Computed values

Q: What does r2SCAN meta-GGA give for Ir2PdGe (Immm)?
A: The total magnetic moment per atom is 0.00 Bohr magnetons per atom.

Task: estimate the r2SCAN meta-GGA result for LaSc3InN5 (P1).
Answer: computed energy band gap 0.30 eV

Q: What does PBEsol against the same mixture relaxed again give for CaC2 (I4/mmm) (compare: mixture)?
A: The PBEsol decomposition energy ΔE$_{decomp}$ (compound minus competing-phase mixture) is 205 meV/atom.

Task: estimate the r2SCAN meta-GGA result for the (01-12) surface of Ni2Pd2Au (P-3m1).
Answer: workfunction 4.90 eV

Q: What does r2SCAN meta-GGA give for BeH$_2$ (Pnma) (remark: the crystal is unstable)?
A: The ΔE for H$_2$ release is 0.18 eV per molecule.

Q: What does r2SCAN meta-GGA give for La$_2$Cr$_2$B$_3$ (Cmm2)?
A: The formation energy is -0.19 eV/atom.

Q: What does r2SCAN+rVV10 give for Cs2O (P-3m1)?
A: The volume per atom is 32.4 Å^3/atom.
As measured, Cs2O (R-3m) has a volume of 33.10 Å³/atom (diffraction).

Task: estimate the r2SCAN+U result for NaFeAl$_4$O$_8$ (P2/m).
Answer: volume per atom 9.7 Å^3/atom

Q: What does r2SCAN+rVV10 give for AgNbSiS$_4$ (Amm2)?
A: The volume per atom is 20.5 Å^3/atom.

Task: estimate the r2SCAN meta-GGA result for In$_2$WO$_6$ (Pbcn) (non-spin-polarized).
Answer: volume per atom 12.1 Å^3/atom

Q: What does PBEsol+DMFT at 600 K with a fixed double counting give for VMn3Al2C2 (P63/mmc) (double counting: fixed, bands: pbesol, kelvin: 600)?
A: The minimum of the magnetic-ion character at the VBM and at the CBM (DMFT, 0 if gapless or if the gap is set by a wide band) is 0.00 %.

Q: What does r2SCAN meta-GGA give for the (101) facet of TaNiB (Pnma) (non-spin-polarized)?
A: The workfunction is 4.90 eV.

Q: What does r2SCAN+U give for FeGaO$_3$ (P6$_3$/mmc)?
A: The ρ$_{calc}$ is 5.48 g/cm^3 and the signed distance to the hull of all other phases (positive above) is 123 meV/atom.
In experiments on FeGaO3 (phase not stated), the density is 5.53 g/cm³ (Ga(2-x)Fe(x)O3 with x about 1, orthorhombic).

Task: estimate the r2SCAN meta-GGA result for Mn$_2$O(PO$_4$) (C2/c).
Answer: formation energy -2.25 eV/atom

Q: What does r2SCAN+U give for NiGe(BO$_3$)$_2$ (R$\bar{3}$)?
A: The computed energy band gap is 4.42 eV.

Task: estimate the r2SCAN meta-GGA result for the (010) facet of SiB$_5$C (Cm).
Answer: surface energy per unit area 3.68 J m⁻²

Q: What does PBEsol+DMFT at 600 K with a fixed double counting give for Ti$_2$GeN (P6$_3$/mmc)?
A: The minimum of the magnetic-ion character at the VBM and at the CBM (DMFT, 0 if gapless or if the gap is set by a wide band) is 0.00 %.

Q: What does r2SCAN+rVV10 give for PbCrO$_4$ (P2$_1$/c)?
A: The rigidity modulus is 24 GPa and the E is 63 GPa.

Task: estimate the HSE06 hybrid DFT result for AgCuAl$_2$O$_4$ (P$\bar{6}$m2).
Answer: computed energy band gap 2.34 eV

Task: estimate the r2SCAN meta-GGA result for Mn3AlAs3 (Cm).
Answer: ρ$_{calc}$ 4.57 g/cm^3, signed distance to the hull of all other phases (positive above) 77 meV/atom and atomisation energy per atom 3.54 eV/atom

Q: What does DFT (PBEsol) give for Al$_2$S$_3$ (R$\bar{3}$c)?
A: The computed minimum direct energy gap is 2.69 eV.
As measured, Al2S3 (α, P61) has a band gap of 4.1 eV (300 K).

Task: estimate the r2SCAN+rVV10 result for Au$_3$SbSe$_4$ (C2/c).
Answer: ρ$_{calc}$ 8.64 g/cm^3, signed distance to the hull of all other phases (positive above) 34 meV/atom and atomisation energy per atom 3.24 eV/atom

Task: estimate the r2SCAN meta-GGA result for V$_5$Ru$_2$Pt$_3$ (P4/mmm) (remark: the magnetic order is undecided).
Answer: max. atomic moment 1.10 μ_B, magnetisation μ$_{0M}$ 0.03 T and abs(P(E$_F$)) 17 %

Task: estimate the r2SCAN meta-GGA result for MnFe$_2$ (I4/mmm).
Answer: formation energy 0.10 eV/atom

Q: What does r2SCAN+U give for CoHf2O5 (Cmcm)?
A: The ρ$_{calc}$ is 7.71 g/cm^3 and the signed distance to the hull of all other phases (positive above) is 50 meV/atom.

Task: estimate the r2SCAN+rVV10 result for BeSnBi2 (P3m1).
Answer: volume per atom 28.4 Å^3/atom

Task: estimate the r2SCAN+U+rVV10 result for Sn$_2$Sb$_2$O$_6$(C$_2$O$_4$) (C2/m).
Answer: ρ$_{calc}$ 4.91 g/cm^3

Q: What does r2SCAN meta-GGA give for BaY$_2$S$_4$ (Cmcm)?
A: The ρ$_{calc}$ is 4.05 g/cm^3 and the atomisation energy per atom is 5.62 eV/atom.
Experimentally, BaY2S4 (CaFe2O4 type, Pnma) has a density of 4.1 g/cm³ (pycnometry).

Task: estimate the r2SCAN+rVV10 result for Ag$_2$Bi$_2$O$_3$ (P$\bar{1}$).
Answer: ρ$_{calc}$ 9.23 g/cm^3, signed distance to the hull of all other phases (positive above) 75 meV/atom, atomisation energy per atom 3.74 eV/atom and DOS at E$_F$ 0.09 per eV per atom

Q: What does r2SCAN meta-GGA give for BeCN2 (Cc)?
A: The rigidity modulus is 154 GPa and the E is 372 GPa.

Q: What does r2SCAN meta-GGA give for Ba2La2NiAs4 (P2/m)?
A: The ρ$_{calc}$ is 5.70 g/cm^3, the signed distance to the hull of all other phases (positive above) is 79 meV/atom, the atomisation energy per atom is 4.45 eV/atom and the DOS at E$_F$ is 0.19 per eV per atom.

Q: What does DFT (PBEsol) give for Be$_2$As$_2$O$_7$ (Cmmm)?
A: The ρ$_{calc}$ is 4.45 g/cm^3 and the signed distance to the hull of all other phases (positive above) is 82 meV/atom.